* Al4AuCu (I422), on the lattice of Mg4AuCu: PBEsol (remark: without LO-TO splitting) ω$_{max}$(Γ) 208 1/cm
* ilmenite-type CaSnO$_{3}$: CAM-B3LYP theoretical E$_{g}$ 7.97 eV [observed: band gap 4.4 eV (powder, optical absorption)]
* HfVAl (P4/nmm): HSE06 (remark: doubtful: it includes the strain energy of another functional's geometry) formation energy from the elements -0.23 eV per atom
* Ga$_{3}$AlPBi$_{3}$ (Pmm2): PBEsol density of states within about 0.4 eV of the Fermi energy 0.090 states/eV per atom, shear modulus (VRH average) 25.36 GPa, VRH-averaged elastic modulus E 64.99 GPa, maximum zone-centre phonon frequency ω$_{max}$ of the modelled cell 351.1 1/cm, Poisson's ratio from the Hill-averaged bulk and shear moduli 0.281, aggregate compressional wave velocity V$_{P}$ 3.569 km/s
* Ba2ZrPbO6 (Fm-3m), +0.5% uniaxial strain along [111]: MS0 theoretical min. direct gap 2.546 eV
* KC2O2 (C2/m): HSE06 theoretical min. direct gap 4.252 eV
* Zr$_{2}$PtS$_{3}$Se$_{3}$ (P3m1): rVV10 stiffness matrix element C33 40.99 GPa, stiffness matrix element C44 12.90 GPa, Poisson's ratio from the Hill-averaged bulk and shear moduli 0.244
* post-perovskite CaRuO$_{3}$: TPSS (remark: doubtful: it includes the strain energy of another functional's geometry) formation energy from the elements -1.83 eV per atom